First-principles data

LiPbSi in P63/mmc / LDA / calculated bandgap 0.00 eV
LaYRh6Ga4 in P6/mmm / r²SCAN (remark: doubtful) / electronic DOS in a window of about ±0.4 eV centered on the Fermi energy 0.510 states/eV per atom
SnGeSiN4 in Pm, shear strain of +3.6% between the [010] and [001] directions / GGA-PBE (remark: doubtful: the k-points may have missed a band edge, or a crossing of bands) / m_h* (harmonic average over directions) 1.666 mₑ
AgCuIn4 in I422, +3% uniaxial strain parallel to [001] / r²SCAN+D3(BJ) / electronic DOS in a window of about ±0.2 eV centered on the Fermi energy 0.374 states/eV per atom / elastic strain energy 2.203 meV atom⁻¹ / σ_uniaxial (tensile > 0) 0.779 GPa
TaW3O8 in Pmmm, (100) plane strained biaxially by -1.5% / GGA-PBE / electronic DOS in a window of about ±0.4 eV centered on the Fermi energy 0.412 states/eV per atom / elastic strain energy 9.757 meV atom⁻¹ / average of the two in-plane principal stresses (tension taken as positive) -8.673 GPa
Sc2AlN3 in P-3m1 / r²SCAN / lowest optical phonon frequency at Γ (imaginary shown as negative) 186.3 cm^-1
MnAlF5 in Cmcm, ferromagnetic (001) planes stacked antiferromagnetically / GGA-PBEsol / unit cell dimension a 3.616 angstrom / cell length b 9.914 angstrom / unit-cell edge length c 9.566 angstrom / theoretical density 3.427 g/cc / mean nearest-neighbour (NN) spacing 1.840 angstrom; vs experiment: MnAlF5 (Ama2): density 3.52 g/cm³ (pycnometry); MnAlF5 (Cmcm): a = 3.584, b = 9.854, c = 9.537 Å (diffraction, on the paper's own axes)
CaAl2HfO6 in Imm2 / GGA-PBEsol / unit cell dimension a 5.221 angstrom / cell length b 7.420 angstrom / unit-cell edge length c 5.148 angstrom / theoretical density 6.137 g/cc / mean nearest-neighbour (NN) spacing 1.940 angstrom / d_min(Hf–first shell) 2.060 angstrom
Sn3SeTe2 in P-3m1, (0001) plane strained biaxially by -1.5% / GGA-PBEsol / V/N 29.0 Å3/atom
BaCaZr2O6 in P4/mmm / HSE06@PBE / calculated bandgap 5.07 eV
zinc-blende SiGe in F-43m / GGA-PBE / aggregate shear-wave velocity V_S 3.855 km/s / Debye temperature from elastic constants 451.2 K
VReSe2S2, sheet, +0.5% uniaxial strain in its plane, at right angles to a shortest lattice vector / PW91 (remark: doubtful) / E_vac − E_CBM 4.28 eV
cesium germanium iodide in P2_1/m, with the lattice vectors of RbGeI3 / GGA-PBE / mean nearest-neighbour (NN) spacing 3.005 angstrom / mean bond length between the Cs site and its 7 nearest neighbours 3.975 angstrom
BaSrHf2O6 in P4/mmm / HSE06@PBE / calculated min. direct gap 5.711 eV
Zr4Co7Ge6 in Im-3m, +0.5% uniaxial strain parallel to [001] / LDA / electronic DOS in a window of about ±0.4 eV centered on the Fermi energy 0.558 states/eV per atom
Ga5InAs6 in P3m1 / r²SCAN / c13 32.50 GPa / c33 145.1 GPa / c44 37.98 GPa / Poisson's ratio (Voigt–Reuss–Hill average) 0.243 / Vickers hardness (empirical model) 6.465 GPa / polycrystalline P-wave velocity 4.862 km/s